First-principles data

wurtzite silicon carbide, (10-10) plane strained biaxially by -1.5% | GGA-PBEsol (remark: without LO-TO splitting) | top optical phonon 857 cm⁻¹ [expt.: unstrained SiC (3C (zinc blende), F-43m): highest zone-centre phonon = 797.5 cm⁻¹ (292 K, FTIR reflectance)]
Hg₁₀SSe₈Te [Cm] | PET-MAD-S 1.6 (machine-learned potential) (remark: without LO-TO splitting) | top optical phonon 230 cm⁻¹
SSe₃Sn₄ [Pm-3m] | GGA-PBEsol (remark: without LO-TO splitting) | top optical phonon 98 cm⁻¹
fluorite-type Al₂Cu, (001) plane strained biaxially by -3% | PET-OMat-S (machine-learned potential) (remark: without LO-TO splitting) | top optical phonon 316 cm⁻¹
InN₂Sc [R-3m], +3% strain along the [0001] axis, no transverse cell relaxation | GGA-PBE (remark: without LO-TO splitting) | top optical phonon 542 cm⁻¹
AgAu₃Sn₄ [R3] | PET-OMAD-S (machine-learned potential) (remark: without LO-TO splitting) | top optical phonon 142 cm⁻¹
HfSi₆Ta₂ [C222] | PET-OMat-S (machine-learned potential) (remark: without LO-TO splitting) | top optical phonon 386 cm⁻¹
Hg₃SeTe₂ [P3m1] | GGA-PBEsol (remark: without LO-TO splitting) | top optical phonon 161 cm⁻¹
AsAuSr [P6₃/mmc], (10-10) plane strained biaxially by +1.5% | r²SCAN (remark: without LO-TO splitting) | top optical phonon 154 cm⁻¹
cubic zinc(II) selenide, ε_biax = +3% in the (111) plane, all other strains zero | GGA-PBE (remark: without LO-TO splitting) | top optical phonon 183 cm⁻¹ [expt.: unstrained ZnSe (zinc blende, F-43m): highest zone-centre phonon = 205 cm⁻¹ (powder, 300 K, Raman scattering)]
titania [P3₂21] | GFN1-xTB (tight binding) (remark: without LO-TO splitting) | top optical phonon 840 cm⁻¹ [expt.: TiO2 (rutile, P42/mnm): highest zone-centre phonon = 826 cm⁻¹ (Raman-active B2g mode)]
SrCO3 [R-3c], on the lattice of CaCO3 | GGA-PBEsol (remark: without LO-TO splitting) | top optical phonon 1517 cm⁻¹ [expt.: unstrained SrCO3 (Pnma): highest zone-centre phonon = 1546 cm⁻¹ (298 K, Raman spectroscopy)]
O₆Pb₂ScV [Amm2] | r²SCAN (remark: without LO-TO splitting) | top optical phonon 839 cm⁻¹
WC-type niobium mononitride [P-6m2], ε_biax = +1% in the (0001) plane, all other strains zero | GGA-PBE (remark: without LO-TO splitting) | top optical phonon 503 cm⁻¹
Al₇CoW₄ [Imm2] | MACE-MPA-0 (machine-learned potential) (remark: without LO-TO splitting) | top optical phonon 331 cm⁻¹
berndtite (tin(IV) sulfide) [P-3m1], [1-100], [0001] shear strain component = +1.8% | PBE+D3(BJ) (remark: without LO-TO splitting) | top optical phonon 335 cm⁻¹ [expt.: unstrained SnS2 (P-3m1): highest zone-centre phonon = 339 cm⁻¹ (single crystal, room-temperature far-infrared reflectivity)]
Al₄As₃Sb [R3m], ε_biax = +2% in the (0001) plane, all other strains zero | GGA-PBE (remark: without LO-TO splitting) | top optical phonon 353 cm⁻¹
rhombohedral tungsten disulphide, (10-10) plane strained biaxially by +1% | optB88-vdW (remark: without LO-TO splitting) | top optical phonon 422 cm⁻¹ [expt.: unstrained WS2 (P63/mmc): highest zone-centre phonon = 438.3 cm⁻¹ (powder, 300 K, infrared reflectance)]
cubic zinc sulphide | GGA-PBE (remark: without LO-TO splitting) | top optical phonon 260 cm⁻¹ [expt.: highest zone-centre phonon = 278 cm⁻¹ (at 16 K, by Raman scattering)]
CdHgSe2 [P-4m2], +1% biaxial strain in the (001) plane | Stillinger-Weber (force field) (remark: without LO-TO splitting) | top optical phonon 242 cm⁻¹
wurtzite GeSi [P6₃mc], ε_[11-20] = -4.5%, uniaxial | PET-OMAD-S (machine-learned potential) (remark: without LO-TO splitting) | top optical phonon 412 cm⁻¹ [expt.: Si0.5Ge0.5 (diamond-type random alloy, Fd-3m): highest zone-centre phonon = 490 cm⁻¹ (film, 300 K, Raman scattering)]
N₂NbTa [P-6] | PET-OMat-S (machine-learned potential) (remark: without LO-TO splitting) | top optical phonon 660 cm⁻¹
silver(I,III) oxide [P4₂/mmc] | r²SCAN (remark: without LO-TO splitting) | top optical phonon 469 cm⁻¹
AlBi₂O₆Sc [P4/mmm] | MACE-MPA-0 (machine-learned potential) (remark: without LO-TO splitting) | top optical phonon 731 cm⁻¹
AuCu₂In [F-43m], external pressure of 4 GPa | SevenNet-l3i5 (machine-learned potential) (remark: without LO-TO splitting) | top optical phonon 151 cm⁻¹
rock-salt lanthanum bismuthide | GGA-PBEsol (remark: without LO-TO splitting) | top optical phonon 109 cm⁻¹
Cd₂SSe [R3m], ε_biax = +1.5% in the (0001) plane, all other strains zero | PBE+D3 (remark: without LO-TO splitting) | top optical phonon 249 cm⁻¹
MoW [Cmmm], ε_biax = +4.5% in the (010) plane, all other strains zero | CHGNet 0.3.0 (machine-learned potential) (remark: without LO-TO splitting) | top optical phonon 81 cm⁻¹
weberite-type AlF₇Na₂Ni | GGA-PBEsol (remark: without LO-TO splitting) | top optical phonon 611 cm⁻¹
Ge₇Pb₃ [R3m] | PET-OMAD-S (machine-learned potential) (remark: without LO-TO splitting) | top optical phonon 248 cm⁻¹
O3-LCO, ε_[0001] = +0.5%, uniaxial | PET-OMAD-S (machine-learned potential) (remark: without LO-TO splitting) | top optical phonon 594 cm⁻¹ [expt.: unstrained LiCoO2 (rhombohedral layered, R-3m): highest zone-centre phonon = 595 cm⁻¹ (Raman spectroscopy)]
N₈PbSi₅ [Pm] | PET-MAD-S 1.6 (machine-learned potential) (remark: without LO-TO splitting) | top optical phonon 1021 cm⁻¹